Crystal	Space group	Case	Functional	Remark	Result	measured
BaSrRuO4	I4mm	(100) surface, 9.7 Å film	PBEsol	-	surface energy 1.1 J/m2	-
MoB-type WB	-	(110) surface, 5.6 Å film	PBE	-	surface energy 2.6 J/m2	-
Co2Zr	#227	Ni incorporated on the Co sublattice, 1 in 16	PBEsol	-	lattice constant a 6.799 Å; mean distance from the doped site to its 6 nearest neighbours 2.415 Å; change in volume per atom 0.132 %	-
GeLuScTiO6	#146	Zr incorporated on the Lu sublattice, 1 in 4	PBEsol	-	net spin moment of the cell 1 μB; largest spin moment on one atom 0.210 μB	-
Ag2GeO3	#59	(100) surface, 4.6 Å film	PBE	-	density of states within about 0.2 eV of the Fermi level 0.471 states/eV per atom	-
NiFeSi4	#166	(11-20) surface, 3.8 Å film	PBE	doubtful	density of states within about 0.2 eV of the Fermi level 0.508 states/eV per atom	-
AlSc2Ga3N6	#157	(10-10) surface, 9.9 Å film	PBE	-	ionization energy 4.2 eV	-
Zn4MgS5	#160	(11-20) surface, 5.7 Å film	PBEsol+D3(BJ)	-	electron affinity 3.4 eV	-
GeSi2N4	#9	neutral interstitial N, 28-atom cell	PBEsol0	doubtful	calculated widest gap near the Fermi level 2.888 eV	-
GeSi2O6	#5	Al incorporated on the Si sublattice, 25% Al	HSE03	-	calculated widest gap near the Fermi level 4.882 eV; calculated gap between filled and empty levels 0.000 eV; net spin moment of the cell 1 μB; largest spin moment on one atom 0.238 μB	-
hexagonal close-packed Ni	-	(0001) surface, 16.3 Å film	EAM (force field)	-	surface energy 1.4 J/m2	Ni (fcc, Fm-3m): mean surface energy = 2.27 J/m² (value for 0 K)
Pt3V	#221	-	LDA (VWN)	-	net magnetic moment 0.3 μB/atom	saturation moment per atom = 0.025 μB (4.2 K, high-field magnetization to 150 kOe)